First-principles data

When Re6Pb4O19 (I23, No. 197) is calculated with a learned potential, at 300 K with vibrations, on a structure that the potential relaxed and DFT didn't, the volume at 300 K from a machine-learned potential including vibrational effects is 13.50 A^3/atom.
Experiment gives BN (F-43m) a volume of 5.91 Å³/atom (diffraction). When boron nitride (Amm2, No. 38) is calculated with a learned potential, at 300 K with vibrations, on a structure that the potential relaxed and DFT didn't, the volume at 300 K from a machine-learned potential including vibrational effects is 7.99 A^3/atom.
When phosphoryl nitride (R-3, No. 148) is calculated with a learned potential, at 300 K with vibrations, on a structure that the potential relaxed and DFT didn't, the volume at 300 K from a machine-learned potential including vibrational effects is 13.91 A^3/atom.
When PdSrCs2F6 (Fm-3m, No. 225) is calculated with a learned potential, at 300 K with vibrations, on a structure that the potential relaxed and DFT didn't, the volume at 300 K from a machine-learned potential including vibrational effects is 18.90 A^3/atom.
We ran a learned potential, at 300 K with vibrations, on a structure that the potential relaxed and DFT didn't on Al3ScSe6 (P622, No. 177) and found that its volume at 300 K from a machine-learned potential including vibrational effects is 32.65 A^3/atom.
We ran a learned potential, at 300 K with vibrations, on a structure that the potential relaxed and DFT didn't on Li4ICl3 (Pm-3n, No. 223) and found that its volume at 300 K from a machine-learned potential including vibrational effects is 21.03 A^3/atom.
When Ag9Ti4C3 (R-3m, No. 166) is calculated with a learned potential, at 300 K with vibrations, on a structure that the potential relaxed and DFT didn't, the volume at 300 K from a machine-learned potential including vibrational effects is 14.87 A^3/atom.
When Ni4MgCa (F-43m, No. 216) is calculated with a learned potential, at 300 K with vibrations, on a structure that the potential relaxed and DFT didn't, the volume at 300 K from a machine-learned potential including vibrational effects is 14.45 A^3/atom.
When LaBO3 (Pnma) is measured, the volume is 12.39 Å³/atom (296 K, diffraction). We ran a learned potential, at 300 K with vibrations, on a structure that the potential relaxed and DFT didn't on lanthanum orthoborate (P21/m, No. 11) and found that its volume at 300 K from a machine-learned potential including vibrational effects is 12.85 A^3/atom.
We ran a learned potential, at 300 K with vibrations, on a structure that the potential relaxed and DFT didn't on VSrCs2F6 (Fm-3m, No. 225) and found that its volume at 300 K from a machine-learned potential including vibrational effects is 18.16 A^3/atom.
When Co2FeGe (Fm-3m) is calculated with a learned potential, at 300 K with vibrations, on a structure that the potential relaxed and DFT didn't, the volume at 300 K from a machine-learned potential including vibrational effects is 11.68 A^3/atom.
When Au3La3As4 (I-43d, No. 220) is calculated with a learned potential, at 300 K with vibrations, on a structure that the potential relaxed and DFT didn't, the volume at 300 K from a machine-learned potential including vibrational effects is 23.22 A^3/atom.
We ran a learned potential, at 300 K with vibrations, on a structure that the potential relaxed and DFT didn't on Mo6La4O19 (I23, No. 197) and found that its volume at 300 K from a machine-learned potential including vibrational effects is 12.55 A^3/atom.
When Rh2SrO4 (Pnma, No. 62) is calculated with a learned potential, at 300 K with vibrations, on a structure that the potential relaxed and DFT didn't, the volume at 300 K from a machine-learned potential including vibrational effects is 11.36 A^3/atom.
Experimentally, La3Se4 (I-43d) has a volume of 26.56 Å³/atom (diffraction). We ran a learned potential, at 300 K with vibrations, on a structure that the potential relaxed and DFT didn't on La3Se4 (I-43d, No. 220) and found that its volume at 300 K from a machine-learned potential including vibrational effects is 26.40 A^3/atom.
Measurements on Cu2O (Pn-3m) find a volume of 12.97 Å³/atom (diffraction). We ran a learned potential, at 300 K with vibrations, on a structure that the potential relaxed and DFT didn't on dicopper oxide (C2/m, No. 12) and found that its volume at 300 K from a machine-learned potential including vibrational effects is 12.68 A^3/atom.